crystal	symmetry	case	method	remark	result	measured
tetragonal CdTl2GeTe4	I-42m	-	PBEsol	-	lattice constant a 8.324 Å; lattice constant c 6.993 Å	a = 8.383, c = 7.077 Å (175 K, diffraction)
hexagonal In2CO	P-6m2	(11-20)-oriented surface, 3.9 Å thick film	PBEsol	-	mean distance to the nearest neighbour 2.139 Å; distance between the film's outermost nuclei 2.706 Å; shortest distance between two atoms 2.126 Å	-
Li2AgCl3	Immm	(010) surface, 5.2 Å film	PET-OMat-S (machine-learned potential)	-	surface energy 0.10 J/m²	-
monoclinic VFeS2Te2	Cm	free-standing 2D crystal, 1L	vdW-DF-C09	-	calculated band gap 0.00 eV	-
tetragonal Ge5Si	I-4m2	(100)-oriented surface, slab thickness 4.0 Å, H-passivated	LDA	-	calculated band gap 1.80 eV	-
Si2GeN4	P21/m	-	PBE	-	calculated band gap 3.91 eV	-
tetragonal Ni2LuB2C	I4/mmm	(100)-oriented surface, 5.2 Å thick film	PBE	-	density of states within about 0.2 eV of the Fermi level 0.577 states/eV per atom	-
tetragonal Sc2AsPO8	I-4m2	P_{As}^×, 48-site supercell	HSE06	-	calculated widest gap near the Fermi level 5.976 eV; calculated gap between filled and empty levels 5.976 eV	-
ZrGa3	I4/mmm	(100) surface, 9.7 Å film	vdW-DF-cx	-	density of states within about 0.2 eV of the Fermi level 0.597 states/eV per atom	-
monoclinic TaYO4	P2_1	-	HSE06@PBE	-	calculated widest gap near the Fermi level 5.044 eV; calculated gap between filled and empty levels 5.044 eV	TaYO4 (P2/c): optical gap 5.1 eV (at an unstated temperature, from absorption and luminescence, on a powder)
CuAu-ordered InGaP2	P-4m2	-	GFN1-xTB (tight binding)	-	energy of mixing from InP and GaP in the F-43m structure -126.9 meV/atom	-
orthorhombic WMo3Si8	Immm	(010)-oriented surface, 7.8 Å thick film	SevenNet-l3i5 (machine-learned potential)	-	surface energy 1.68 J/m²	-
rhombohedral Sb	R-3m	Ge_{Sb}, 1 out of 32	PBEsol	-	substitution energy 0.12 eV	-
orthorhombic HfTi2CN2	Imm2	Sn_{Ti} (site 1 of 2), 1 out of 10	SevenNet-0 (machine-learned potential)	-	substitution energy 5.31 eV	-
trigonal VTiZrN3	P3m1	Zr_{V}^×, 24-site supercell, all Δμ = 0 relative to the elemental phases	PBE	-	formation energy -1.18 eV	-
InGaO3	R32	-	LDA	-	formation energy -2.05 eV per atom	-
wurtzite InP	P6_3mc	(10-10)-oriented surface, 3.6 Å thick film	RPBE+D3	-	ionization potential 5.12 eV	InP (F-43m): ionisation energy 5.7 eV (sum of gap and electron affinity)
MgZnO2	R-3m	-	PBE+D3(BJ)	doubtful: it includes the strain energy of another functional's geometry	formation energy -2.16 eV per atom	-
trigonal Sn2K2AsSb	P3m1	(11-20)-oriented surface, 8.7 Å thick film	PBE	-	ionization potential 2.53 eV	-
monoclinic Nb2WTa5C6	Pm	-	PBE	-	density of states within about 0.4 eV of the Fermi level 0.324 states/eV per atom; energy of mixing from Ta3NbC3 and W3NbC3 in the R3m structure 22.00 meV/atom	-
beta-Si3N4	-	N_{i}^×, 28-site supercell	HSE06@PBE	-	calculated gap between filled and empty levels 2.211 eV; net spin moment of the cell 1 μB; largest spin moment on one atom 0.162 μB	-
orthorhombic PtPd2Cs2Se4	Fmmm	-	LDA	doubtful	hole mass (harmonic mean over directions) 1.613 m_e	-
tetragonal IrRu	P4/mmm	(110)-oriented surface, 11.4 Å thick film	PBE	-	work function 5.25 eV	-
monoclinic AgAu3	C2/m	-	PW91	doubtful: it includes the strain energy of another functional's geometry	formation energy 0.01 eV per atom	-